## Sr<sub>3</sub>Ga<sub>3</sub>N<sub>5</sub> (P-1, No. 2), neutral missing Sr atom (v<sub>Sr</sub>) (site 3 of 3), 44 atoms/cell
TM results
net magnetic moment of the simulation cell (spin only): 2 Bohr magnetons
largest on-site spin moment: 0.463 Bohr magnetons

## tausonite (SrTiO<sub>3</sub>), Ir incorporated on the Sr sublattice (Ir<sub>Sr</sub>), substitution level 1/8
M08-SO results
remark: doubtful: the cell's symmetry or starting geometry may have kept it from a lower structure
calculated largest gap near E<sub>F</sub>: 5.494 eV
calculated occupied-unoccupied gap: 5.494 eV
net magnetic moment of the simulation cell (spin only): 3 Bohr magnetons
largest on-site spin moment: 2.600 Bohr magnetons
observed: undoped SrTiO3 (Pm-3m): band gap 3.2 eV (powder, photoelectrochemical photocurrent spectrum)

## MgLu2TiO6 (P21/c), (010) surface, 5.5 Å film
HSE03 results
electron affinity (EA): 2.18 eV

## PrTlTe2 (R-3m)
HLE17 results
net magnetic moment μ: 0.57 μB/atom

## RhIn<sub>5</sub> (Pmma, No. 51), Pb incorporated on the In sublattice (Pb<sub>In</sub>) (site 2 of 4), substitution level 1/20
PBEsol results
density of states within about 0.4 eV of the Fermi energy: 0.359 states/eV per atom

## BiNbO4 (I41/a), neutral Nb vacancy, 24-atom cell
HSE06 results
remark: doubtful: a hybrid seldom loses a moment, so this one has probably kept a false state from its start
calculated largest gap near E<sub>F</sub>: 1.398 eV
calculated occupied-unoccupied gap: 0.000 eV
net magnetic moment of the simulation cell (spin only): 0.000 Bohr magnetons
largest on-site spin moment: 0.000 Bohr magnetons
observed: undoped BiNbO4 (phase not stated): band gap 3.5 eV

## Ge<sub>3</sub>PO<sub>4</sub>F<sub>3</sub> (P1, No. 1)
HISS results
calculated largest gap near E<sub>F</sub>: 5.869 eV
calculated occupied-unoccupied gap: 5.869 eV
G<sub>H</sub>: 8.39 GPa
polycrystalline Young's modulus (Hill): 19.72 GPa
VRH Poisson's ratio: 0.175

## IrPt (P4/nmm), (100) surface, 8.2 Å film
vdW-DF3-opt2 results
density of states within about 0.2 eV of the Fermi energy: 1.535 states/eV per atom

## TaNb<sub>6</sub>Pd (I4/mmm, No. 139), neutral missing Ta atom (v<sub>Ta</sub>), 32 atoms/cell
r²SCAN results
avg. 1NN radial relaxation around the defect (+ outward, − inward): -0.030 angstrom
maximum host-atom displacement: 0.055 angstrom

## ScPdSi (Pnma, No. 62), Sn incorporated on the Si sublattice (Sn<sub>Si</sub>), substitution level 1/8
PBEsol results
density of states within about 0.4 eV of the Fermi energy: 0.600 states/eV per atom

## NaBiZr<sub>2</sub>O<sub>6</sub> (R3, No. 146), Pb incorporated on the Bi sublattice (Pb<sub>Bi</sub>), substitution level 1/4
PBEsol results
substitutional energy: 1.29 eV

## Mg<sub>2</sub>Au (Pnma, No. 62), neutral missing Mg atom (v<sub>Mg</sub>) (site 2 of 2), 24 atoms/cell
v2-sregTM results
density of states within about 0.4 eV of the Fermi energy: 0.341 states/eV per atom

## LaYRuPd (F-43m, No. 216), Ag incorporated on the Ru sublattice (Ag<sub>Ru</sub>), substitution level 1/8
MS0 results
remark: doubtful: it includes the strain energy of another functional's geometry
substitutional energy: -0.55 eV

## FeCoPd2 (I4/mmm), (100) surface, 5.6 Å film
r²SCAN results
net magnetic moment μ: 1.51 μB/atom

## HgAs2 (P-3m1), (11-20) surface, 11.1 Å film
PBEsol results
average distance from each atom to its closest neighbor: 2.611 angstrom
film thickness measured between the outermost atomic centers: 9.522 angstrom
shortest interatomic distance d<sub>min</sub>: 2.468 angstrom

## Ba<sub>2</sub>AuGa<sub>3</sub>Ge<sub>4</sub> (P-4m2, No. 115), neutral missing Ga atom (v<sub>Ga</sub>) (5-fold site), 40-atom cell, chemical potentials of the pure elements
PBEsol results
defect formation energy: 1.04 eV

## Ta<sub>2</sub>O<sub>5</sub> (Cmmm, No. 65), Pd incorporated on the Ta sublattice (Pd<sub>Ta</sub>), doped with 12.5% palladium
HSE06 results
calculated largest gap near E<sub>F</sub>: 1.322 eV
calculated occupied-unoccupied gap: 0.623 eV
net magnetic moment of the simulation cell (spin only): 1 Bohr magnetons
largest on-site spin moment: 0.327 Bohr magnetons
observed: undoped Ta2O5 (phase not stated): band gap 4.2 eV (300 K)

## Cd2Zn8Se7STe2 (C2)
PBEsol results
directionally averaged hole effective mass (harmonic mean): 0.519 mₑ
enthalpy of mixing ΔH<sub>mix</sub> from the Imm2 end members CdZn<sub>4</sub>Se<sub>4</sub>Te and CdZn<sub>4</sub>S<sub>4</sub>Te: 2.110 meV per atom

## L12 TaIr3 (Pm-3m), W substituting for Ta, 1 in 8
LDA results
remark: doubtful: it includes the strain energy of another functional's geometry
substitutional energy: 1.52 eV

## Ba<sub>4</sub>In<sub>2</sub>O (I4<sub>1</sub>/amd, No. 141), (001)-oriented surface, slab thickness = 22.8 Å
HISS results
density of states within about 0.2 eV of the Fermi energy: 0.645 states/eV per atom

## W2MoS4Te2, neutral Mo-on-Te antisite (next to 1 Mo and 2 W) in a sheet, 27-atom cell
PBEsol results
remark: doubtful
electron affinity (EA): 3.55 eV

## Y<sub>6</sub>Ga<sub>6</sub>SeS<sub>2</sub> (C2/m, No. 12)
r²SCAN results
density: 5.634 g/cm³
average distance from each atom to its closest neighbor: 2.686 angstrom
unit cell dimension a: 7.070 angstrom
lattice constant b: 12.24 angstrom
unit-cell parameter c: 7.824 angstrom
conventional unit cell angle β: 107.6 deg

## TaW4N5 (P-6m2)
HSE06 results
remark: doubtful: the cell's symmetry or starting geometry may have kept it from a lower structure
density of states within about 0.4 eV of the Fermi energy: 0.362 states/eV per atom

## Nb3Mn8Ir (P3m1), neutral Nb vacancy (next to 1 Ir, 12 Mn and 3 Nb), 36-atom cell, from the pure elements
PBEsol results
defect formation energy: 3.82 eV

## ZrNiInSe3 (Cmcm), Mn substituting for Ni, 1 in 6
PET-OMat-S (machine-learned potential) results
substitutional energy: -0.27 eV

## Au<sub>2</sub>Ag<sub>3</sub>Pd<sub>5</sub>Sn<sub>2</sub> (Cm, No. 8)
MS-PBEl results
density of states within about 0.4 eV of the Fermi energy: 0.362 states/eV per atom

## HfTi3W4As8 (Cm)
MGGAC results
density of states within about 0.4 eV of the Fermi energy: 0.386 states/eV per atom

## Ti2WRu (P4/mmm)
r²SCAN results
mean atomic volume: 15.1 Å³ per atom

## Co<sub>2</sub>HfSi<sub>2</sub> (I4/mmm, No. 139), In incorporated on the Hf sublattice (In<sub>Hf</sub>), substitution level 1/5
HSE06 results
density of states within about 0.4 eV of the Fermi energy: 0.279 states/eV per atom

## MgIrCuAl (F-43m)
HSE06 results
remark: doubtful: the k-mesh, or the interpolation on it, may be too coarse
density of states within about 0.4 eV of the Fermi energy: 0.309 states/eV per atom

## BaSrSi (Pnma, No. 62), neutral missing Sr atom (v<sub>Sr</sub>), 24-atom cell, chemical potentials of the pure elements
r2SCAN+D3(BJ)-ATM results
defect formation energy: 2.52 eV

## LaGa<sub>6</sub> (P4/nbm, No. 125), Ge incorporated on the Ga sublattice (Ge<sub>Ga</sub>) (5-fold site), substitution level 1/24
r2SCAN+SOC results
remark: doubtful: it includes the strain energy of another functional's geometry
substitutional energy: 0.19 eV